{"formula": "CaSr₂Te₃", "sg": "P-3m1, No. 164", "case": "T = 300 K", "xc": "r²SCAN+rVV10", "phonon thermal conductivity [W/(m K)]": 6.5, "isotopically pure lattice thermal conductivity [W/(m K)]": 6.7, "lattice thermal conductivity including grain-boundary scattering (100 nm grains) [W/(m K)]": 4.5, "thermal diffusivity α (lattice only) [mm²/s]": 5.6, "isochoric volumetric heat capacity [MJ/(m³ K)]": 1.15, "heat-capacity-weighted anharmonic phonon linewidth as a percentage of frequency": 1.1}
{"formula": "MnNiLu₂O₆", "sg": "P2₁/c, No. 14", "case": "T = 600 K", "xc": "r²SCAN+U", "κ_ph ∥ a [W/(m K)]": 3.1, "lattice contribution to the b-axis thermal conductivity [W/(m K)]": 3.3, "κ_ph ∥ c [W/(m K)]": 3.0}
{"formula": "LaTeCl", "sg": "P4/nmm, No. 129", "case": "T = 300 K", "xc": "r²SCAN+rVV10", "κ_ph ∥ a [W/(m K)]": 4.6, "lattice contribution to the b-axis thermal conductivity [W/(m K)]": 4.6, "κ_ph ∥ c [W/(m K)]": 3.5}
{"formula": "behierite (tantalum orthoborate)", "case": "T = 300 K", "xc": "r²SCAN", "phonon thermal conductivity [W/(m K)]": 46, "isotopically pure lattice thermal conductivity [W/(m K)]": 46, "lattice thermal conductivity including grain-boundary scattering (100 nm grains) [W/(m K)]": 18, "thermal diffusivity α (lattice only) [mm²/s]": 16, "isochoric volumetric heat capacity [MJ/(m³ K)]": 2.79, "heat-capacity-weighted anharmonic phonon linewidth as a percentage of frequency": 0.65}
{"formula": "Ba₂SeF₂", "sg": "I4/mmm, No. 139", "case": "T = 300 K", "xc": "r²SCAN+rVV10", "κ_ph ∥ a [W/(m K)]": 4.9, "lattice contribution to the b-axis thermal conductivity [W/(m K)]": 4.9, "κ_ph ∥ c [W/(m K)]": 2.6}
{"formula": "AuAsSe", "sg": "Cm, No. 8", "case": "T = 600 K", "xc": "r²SCAN+rVV10", "remark": "metallic, and in good metals electrons carry most of the heat; the lattice part leaves out scattering by electrons, so may be too high", "κ_ph ∥ a [W/(m K)]": 0.91, "lattice contribution to the b-axis thermal conductivity [W/(m K)]": 9.0, "κ_ph ∥ c [W/(m K)]": 3.9}
{"formula": "FeNiSe₄", "sg": "P2₁/c, No. 14", "case": "T = 600 K", "xc": "r²SCAN", "phonon thermal conductivity [W/(m K)]": 5.3, "isotopically pure lattice thermal conductivity [W/(m K)]": 5.5, "lattice thermal conductivity including grain-boundary scattering (100 nm grains) [W/(m K)]": 4.4, "thermal diffusivity α (lattice only) [mm²/s]": 2.3, "isochoric volumetric heat capacity [MJ/(m³ K)]": 2.37, "heat-capacity-weighted anharmonic phonon linewidth as a percentage of frequency": 1.1}
{"formula": "barium aluminum borate difluoride", "sg": "P6₃/m, No. 176", "case": "T = 300 K", "xc": "r²SCAN", "phonon thermal conductivity [W/(m K)]": 2.9, "isotopically pure lattice thermal conductivity [W/(m K)]": 2.9, "lattice thermal conductivity including grain-boundary scattering (100 nm grains) [W/(m K)]": 2.4, "thermal diffusivity α (lattice only) [mm²/s]": 1.2, "isochoric volumetric heat capacity [MJ/(m³ K)]": 2.37, "heat-capacity-weighted anharmonic phonon linewidth as a percentage of frequency": 2.1}
{"formula": "GeS2", "sg": "I-42d", "case": "at 300 K", "xc": "r²SCAN", "κ_ph ∥ a [W/(m K)]": 6.5, "lattice contribution to the b-axis thermal conductivity [W/(m K)]": 6.5, "κ_ph ∥ c [W/(m K)]": 9.0}
{"formula": "CaSrBaSeO₆", "sg": "F-43m, No. 216", "case": "T = 300 K", "xc": "r²SCAN", "phonon thermal conductivity [W/(m K)]": 1.7, "isotopically pure lattice thermal conductivity [W/(m K)]": 1.7, "lattice thermal conductivity including grain-boundary scattering (100 nm grains) [W/(m K)]": 1.5, "thermal diffusivity α (lattice only) [mm²/s]": 0.69, "isochoric volumetric heat capacity [MJ/(m³ K)]": 2.44, "heat-capacity-weighted anharmonic phonon linewidth as a percentage of frequency": 4.5}
{"formula": "WTeSe", "sg": "P-3m1, No. 164", "case": "T = 600 K", "xc": "r²SCAN+rVV10", "κ_ph ∥ a [W/(m K)]": 18, "lattice contribution to the b-axis thermal conductivity [W/(m K)]": 18, "κ_ph ∥ c [W/(m K)]": 0.63}
{"formula": "IrCrLaO₆", "sg": "P-31c, No. 163", "case": "T = 600 K", "xc": "r²SCAN+U", "κ_ph ∥ a [W/(m K)]": 2.5, "lattice contribution to the b-axis thermal conductivity [W/(m K)]": 2.5, "κ_ph ∥ c [W/(m K)]": 2.1}
{"formula": "Bi₄O₉B₂", "sg": "P2₁/c, No. 14", "case": "T = 300 K", "xc": "r²SCAN", "κ_ph ∥ a [W/(m K)]": 0.96, "lattice contribution to the b-axis thermal conductivity [W/(m K)]": 1.0, "κ_ph ∥ c [W/(m K)]": 0.93}
{"formula": "ordered Sr₀.₅Ca₀.₅F₂", "sg": "R-3m, No. 166", "case": "T = 300 K", "xc": "r²SCAN", "phonon thermal conductivity [W/(m K)]": 5.2, "isotopically pure lattice thermal conductivity [W/(m K)]": 5.2, "lattice thermal conductivity including grain-boundary scattering (100 nm grains) [W/(m K)]": 4.0, "thermal diffusivity α (lattice only) [mm²/s]": 2.1, "isochoric volumetric heat capacity [MJ/(m³ K)]": 2.50, "heat-capacity-weighted anharmonic phonon linewidth as a percentage of frequency": 3.3, "measured": "Sr0.5Ca0.5F2 (alloy, Fm-3m): thermal conductivity 3.38 W/(m K) (295 K)"}
{"formula": "6H-ZnS", "sg": "P63mc", "case": "at 600 K", "xc": "r²SCAN", "κ_ph ∥ a [W/(m K)]": 13, "lattice contribution to the b-axis thermal conductivity [W/(m K)]": 13, "κ_ph ∥ c [W/(m K)]": 12}
{"formula": "Ba2MgSi2O7", "sg": "P-421m", "case": "at 300 K", "xc": "r²SCAN", "κ_ph ∥ a [W/(m K)]": 4.1, "lattice contribution to the b-axis thermal conductivity [W/(m K)]": 4.1, "κ_ph ∥ c [W/(m K)]": 2.7}
{"formula": "Nb₂SrO₄", "sg": "Pbcm, No. 57", "case": "T = 600 K", "xc": "r²SCAN", "phonon thermal conductivity [W/(m K)]": 9.9, "isotopically pure lattice thermal conductivity [W/(m K)]": 10, "lattice thermal conductivity including grain-boundary scattering (100 nm grains) [W/(m K)]": 8.0, "thermal diffusivity α (lattice only) [mm²/s]": 3.5, "isochoric volumetric heat capacity [MJ/(m³ K)]": 2.87, "heat-capacity-weighted anharmonic phonon linewidth as a percentage of frequency": 1.1}
{"formula": "ErSeI", "sg": "Pmmn, No. 59", "case": "T = 600 K", "xc": "r²SCAN+rVV10", "κ_ph ∥ a [W/(m K)]": 1.8, "lattice contribution to the b-axis thermal conductivity [W/(m K)]": 1.5, "κ_ph ∥ c [W/(m K)]": 0.28}
{"formula": "Zr₃Te", "sg": "I-4, No. 82", "case": "T = 300 K", "xc": "r²SCAN", "remark": "metallic, and in good metals electrons carry most of the heat; the lattice part leaves out scattering by electrons, so may be too high", "phonon thermal conductivity [W/(m K)]": 3.2, "isotopically pure lattice thermal conductivity [W/(m K)]": 3.2, "lattice thermal conductivity including grain-boundary scattering (100 nm grains) [W/(m K)]": 2.1, "thermal diffusivity α (lattice only) [mm²/s]": 1.8, "isochoric volumetric heat capacity [MJ/(m³ K)]": 1.73, "heat-capacity-weighted anharmonic phonon linewidth as a percentage of frequency": 0.79}
{"formula": "AgYBaTe₂S", "sg": "Cmcm, No. 63", "case": "T = 300 K", "xc": "r²SCAN+rVV10", "phonon thermal conductivity [W/(m K)]": 1.9, "isotopically pure lattice thermal conductivity [W/(m K)]": 1.9, "lattice thermal conductivity including grain-boundary scattering (100 nm grains) [W/(m K)]": 1.4, "thermal diffusivity α (lattice only) [mm²/s]": 1.4, "isochoric volumetric heat capacity [MJ/(m³ K)]": 1.38, "heat-capacity-weighted anharmonic phonon linewidth as a percentage of frequency": 2.6}
{"formula": "SnPt₂S₆", "sg": "C2/m, No. 12", "case": "T = 300 K", "xc": "r²SCAN+rVV10", "phonon thermal conductivity [W/(m K)]": 34, "isotopically pure lattice thermal conductivity [W/(m K)]": 35, "lattice thermal conductivity including grain-boundary scattering (100 nm grains) [W/(m K)]": 14, "thermal diffusivity α (lattice only) [mm²/s]": 19, "isochoric volumetric heat capacity [MJ/(m³ K)]": 1.77, "heat-capacity-weighted anharmonic phonon linewidth as a percentage of frequency": 0.53}
{"formula": "MgCa₂SbAs", "sg": "Cmc2₁, No. 36", "case": "T = 600 K", "xc": "r²SCAN+rVV10", "phonon thermal conductivity [W/(m K)]": 1.5, "isotopically pure lattice thermal conductivity [W/(m K)]": 1.5, "lattice thermal conductivity including grain-boundary scattering (100 nm grains) [W/(m K)]": 1.2, "thermal diffusivity α (lattice only) [mm²/s]": 1.0, "isochoric volumetric heat capacity [MJ/(m³ K)]": 1.48, "heat-capacity-weighted anharmonic phonon linewidth as a percentage of frequency": 2.9}
{"formula": "Ni₂CaTeO₆", "sg": "R3, No. 146", "case": "T = 300 K", "xc": "r²SCAN+U", "phonon thermal conductivity [W/(m K)]": 7.5, "isotopically pure lattice thermal conductivity [W/(m K)]": 7.5, "lattice thermal conductivity including grain-boundary scattering (100 nm grains) [W/(m K)]": 4.5, "thermal diffusivity α (lattice only) [mm²/s]": 2.7, "isochoric volumetric heat capacity [MJ/(m³ K)]": 2.75, "heat-capacity-weighted anharmonic phonon linewidth as a percentage of frequency": 1.7}
{"formula": "Zn2NiSeO6", "sg": "C2/c", "case": "at 300 K", "xc": "r²SCAN+U", "κ_ph ∥ a [W/(m K)]": 8.9, "lattice contribution to the b-axis thermal conductivity [W/(m K)]": 12, "κ_ph ∥ c [W/(m K)]": 13}